Calculated properties

HfTi3S2Se4Te2 in Cm, no. 8
functional: r²SCAN+D3(BJ)
volume: 24 Å³ per atom

Y2PoTe in P4/mmm, no. 123
functional: HSE
volume: 30 Å³ per atom

KAlS2 (potassium aluminum sulfide) in C2/c, no. 15
functional: GGA-PBEsol
volume: 26 Å³ per atom

MoRu3 in Cmcm
functional: PET-OMAD-S (machine-learned potential)
volume: 14 Å³ per atom

Zr3SSe5 in P31m, no. 157
functional: PET-MAD-S 1.6+D3(BJ) (machine-learned potential)
volume: 25 Å³ per atom

MgY2CoO6 (magnesium yttrium cobalt oxide) in R-3, no. 148
functional: GGA-PBEsol
volume: 11 Å³ per atom

Sc3HfC2Sb2 in P3m1
functional: PET-OMat-S (machine-learned potential)
volume: 18 Å³ per atom

Ti-Au-Ag compound Ti4AuAg in P4/mmm, no. 123
functional: PET-OMat-S (machine-learned potential)
volume: 17 Å³ per atom

KLa2MnO5 in Immm
functional: HISS
volume: 15 Å³ per atom

Co6BSnPb in F-43m, no. 216
functional: MACE-MPA-0 (machine-learned potential)
volume: 12 Å³ per atom

InAlGa3BP6 in Cm, no. 8
functional: GFN1-xTB (tight binding)
volume: 21 Å³ per atom

Bi5SbTe2S7 in Cm, no. 8
functional: rev-vdW-DF2
volume: 28 Å³ per atom

SrRuO3 in R-3m
functional: GGA-PBEsol
volume: 13 Å³ per atom
experimental value: SrRuO3 (Pnma): volume = 12.08 Å³/atom (diffraction)

Rh5In6 in Immm
functional: r²SCAN
volume: 18 Å³ per atom

SrSnS2 (strontium tin sulfide) in Cm, no. 8
functional: MACE-MPA-0 (machine-learned potential)
volume: 27 Å³ per atom

HfZr2AuN (hafnium zirconium gold nitride) in P4/mmm, no. 123
functional: HSE
volume: 17 Å³ per atom

VRu3Te6 (vanadium ruthenium telluride) in R-3, no. 148
functional: GGA-PBEsol
volume: 22 Å³ per atom

Fe-Pd-Pt compound FePd2Pt2 in Cm, no. 8
functional: GGA-PBEsol
volume: 14 Å³ per atom

TaCu5 in P4/mmm
functional: r²SCAN
volume: 13 Å³ per atom

HfPd8Al2 in Immm
functional: MACE-MPA-0 (machine-learned potential)
volume: 16 Å³ per atom

NiPdZn10 in Imm2
functional: r²SCAN+rVV10
volume: 13 Å³ per atom

Ag2Cu4BiAsSe8 in Amm2, no. 38
functional: rVV10
volume: 25 Å³ per atom

Cs2SrSe2O8 in R-3m, no. 166
functional: r²SCAN
volume: 18 Å³ per atom

SrPb2Sn3Se9 (strontium lead tin selenide) in C2, no. 5
functional: GGA-PBEsol
volume: 31 Å³ per atom

Gd2Co2Pb5Si (gadolinium cobalt lead silicide) in Amm2, no. 38
functional: PET-OMat-S (machine-learned potential)
volume: 25 Å³ per atom

BaCaAg2TeSF2 in Imm2, no. 44
functional: HSE
volume: 21 Å³ per atom

BeZnHg3Te5 (beryllium zinc mercury telluride) in Pm, no. 6
functional: GGA-PBEsol
volume: 31 Å³ per atom

Ga3Al2PAs4 in Cm, no. 8
functional: GGA-PBEsol
volume: 22 Å³ per atom

Cu-Zn-Al compound Cu2ZnAl2 in Pmmn, no. 59
functional: r²SCAN
volume: 14 Å³ per atom

MgZn3SeTe3 in Cm
functional: GGA-PBEsol
volume: 28 Å³ per atom

Ho-Pd-Bi compound HoPdBi in F-43m, no. 216
functional: PET-OMat-S (machine-learned potential)
volume: 25 Å³ per atom

Sm2Mo2C3 in C2/m
functional: GGA-PBEsol
volume: 15 Å³ per atom